Within r²SCAN+D3(BJ)-ATM, Pt3Si (#12) is found to have a density of states within about 0.2 eV of the Fermi energy of 0.192 states/eV per atom.
Within HSE06+D3, C4H12Br4CuN2 (#15) (under an applied pressure of 12 GPa) is found to have a volume per atom of 9 Å³/atom.
ceria (CeO2) (#225) was studied in SCAN0, where its calculated bandgap energy equals 4.6 eV. In the lab, it shows a band gap of 3.2 eV (fluorite, single crystal, UV-visible absorption).
Ni2Pd2Sn3 (#38) was studied in LDA, where its formation enthalpy equals -0.3 eV/atom.
Within HSE06, Sc2Ag2Cu2CdIn (#115) is found to have a formation enthalpy of -0.3 eV/atom.
Within r²SCAN, HfCoSi (#62) (shear strain of +1.8% between the [001] and [100] directions) is found to have a mean nearest-neighbor separation of 2.440 angstrom, a shortest bond length from Co to its first coordination sphere of 2.311 angstrom and a longest center-to-vertex distance in the Co coordination polyhedron of 2.461 angstrom.
Within r²SCAN+rVV10, Cd2SnSSe2 (P-3m1) is found to have a formation enthalpy of -0.6 eV/atom.
SrAgO2 (#123) was studied in LAK, where its volume per atom equals 15 Å³/atom.
Within SevenNet-l3i5 (machine-learned potential), Al2Ga2STe5 (#8) (remark: without LO-TO splitting) is found to have a highest-frequency Γ mode without LO–TO splitting of 363 cm-1.
Within r²SCAN, InAlPSb (#156) is found to have a volume per atom of 27 Å³/atom.
Within PBEsol, MoTa2Nb4 (#12) (under an applied pressure of 6 GPa) is found to have a density of states within about 0.2 eV of the Fermi energy of 1.091 states/eV per atom.
Within r²SCAN, KCd2Mg2As3 (#166) is found to have a volume per atom of 26 Å³/atom.
Within rVV10, LaBr3 (#148) (in the YBr3 lattice) is found to have a harmonic mean of the directional hole effective masses of 0.919 m₀.
CoNiPt2 (Pmm2) was studied in WC (remark: doubtful: it includes the strain energy of another functional's geometry), where its ΔE relative to the Pmmm ordered structure (17% unlike pairs) equals -4.497 meV per atom.
Within r²SCAN, lapieite (CuNiSbS3) ((001)-plane biaxial strain: -1%) is found to have a harmonic mean of the directional hole effective masses of 0.844 m₀, an elastic strain energy of 1.219 meV per atom and an average in-plane stress (σ_xx + σ_yy)/2 (tensile > 0) of -0.985 GPa.
Ta3MnFe2 (P4/mmm) was studied in optB88-vdW, where its calculated bandgap energy equals 0.0 eV.
Within PET-OMat-S (machine-learned potential), Ag2CdSnSe4 (#40) is found to have a formation enthalpy of -0.3 eV/atom. As measured, Ag2CdSnSe4 (orthorhombic, Cmc21) has a formation enthalpy of -300.8 kJ/mol (298 K, EMF).
Within LDA, Mn4Co5 (#139) is found to have a density of states within about 0.2 eV of the Fermi energy of 1.210 states/eV per atom, a degree of spin polarisation around E_F of 20.52 % and a largest single-site spin moment (m_max) of 2.764 μ_B.
Pd2B (#140) was studied in HSE06, where its formation enthalpy equals -0.2 eV/atom.
Rh3CuAl4 (P4/mmm) was studied in HSE06, where its lowest q = 0 optical phonon frequency ν_opt (minus sign if imaginary) equals 93.01 cm-1.
CaLaSeS (#99) was studied in r²SCAN, where its bulk elastic modulus equals 67 GPa.
Mn3FeHg2Al2 (#69) was studied in MACE-MPA-0 (machine-learned potential), where its isotropic shear modulus μ (Hill approximation) equals 57.70 GPa, its VRH-averaged elastic modulus E equals 147.2 GPa, its VRH Poisson's ratio equals 0.276, its polycrystalline longitudinal elastic wave velocity v_l equals 4.511 km s⁻¹, its polycrystalline transverse sound velocity equals 2.510 km s⁻¹ and its Debye temperature (elastic) equals 335.1 K.
Within PET-OMat-S (machine-learned potential), Cu2HfZr2S8 (#12) is found to have a volume per atom of 21 Å³/atom.
TaW4MoAs6 (#156) (+0.8% uniaxial strain parallel to [0001]) was studied in v2-sregTM, where its density of states within about 0.4 eV of the Fermi energy equals 1.012 states/eV per atom.
Within r²SCAN, Nb7Sn (#139) (+2.4% biaxial strain parallel to (110), zero out-of-plane strain) is found to have a mean nearest-neighbor separation of 2.883 angstrom, a shortest bond length from Nb to its first coordination sphere of 2.846 angstrom and a longest center-to-vertex distance in the Nb coordination polyhedron of 3.657 angstrom.
Ti2ZnBr4 (#12) was studied in r²SCAN+rVV10, where its formation enthalpy equals -1.1 eV/atom.
Within SCAN0, ReSTe (#216) (-3% uniaxial strain parallel to [110]) (remark: doubtful: the step to a band edge, which was taken from another method's bands, may not hold here) is found to have a calculated smallest direct gap of 1.534 eV.
Within HSE06+D3, C10H10O2S2 (#15) ((010)-plane biaxial strain: -0.75%) is found to have a calculated bandgap energy of 4.7 eV.
Ta3VAu2 (#1) was studied in PET-MAD-S 1.6 (machine-learned potential), where its lowest q = 0 optical phonon frequency ν_opt (minus sign if imaginary) equals 40.90 cm-1.
Within rev-vdW-DF2, CsAu (#221) (under an applied pressure of 4 GPa) is found to have a volume per atom of 33 Å³/atom. When CsAu (Pm-3m) at ambient pressure is measured, the volume is 38.71 Å³/atom (diffraction).
Within GW (G₀W₀@PBEsol), β-Mg2SiO4 is found to have a calculated bandgap energy of 7.5 eV. In the lab, Mg2SiO4 (forsterite, Pnma) shows a band gap of 8.8 eV.
Re3MoO12 (#47) was studied in MACE-MPA-0 (machine-learned potential), where its bulk elastic modulus equals 206 GPa.